1. KLa5Ti5O18 in R3, rhombohedral: DFT-r2SCAN ion-clamped dielectric constant (r²SCAN) 5.57
2. Na2TlTaSe4 in I-42m, tetragonal: DFT-r2SCAN ion-clamped dielectric constant (r²SCAN) 6.19
3. BI3 in P63/m: DFT-r2SCAN ion-clamped dielectric constant (r²SCAN) 3.72
4. HoO(IO3) in Pca21: DFT-r2SCAN ion-clamped dielectric constant (r²SCAN) 4.34
5. TlCuThTeSe2 in Cmcm, orthorhombic: DFT-r2SCAN ion-clamped dielectric constant (r²SCAN) 7.97
6. inverse spinel Mg2TiO4 in Imma, orthorhombic: DFT-r2SCAN ion-clamped dielectric constant (r²SCAN) 3.87
7. CsAu(IO3)4 in C2: DFT-r2SCAN ion-clamped dielectric constant (r²SCAN) 3.80
8. KTlBi2S4 in P2/m, monoclinic: DFT-r2SCAN ion-clamped dielectric constant (r²SCAN) 9.87
9. PbGe2S3 in P21/c, monoclinic: DFT-r2SCAN ion-clamped dielectric constant (r²SCAN) 10.21
10. TeO2 in P3121, trigonal: DFT-r2SCAN ion-clamped dielectric constant (r²SCAN) 4.74 [measured: TeO2 (alpha, tetragonal paratellurite, P41212): electronic permittivity = 5.38 (single crystal, along c, 300 K, FT-IR reflectance)]
11. β-BiI in C2/m: DFT-r2SCAN ion-clamped dielectric constant (r²SCAN) 8.96
12. Ba3SbCl3 in Pm-3m, cubic: DFT-r2SCAN ion-clamped dielectric constant (r²SCAN) 4.29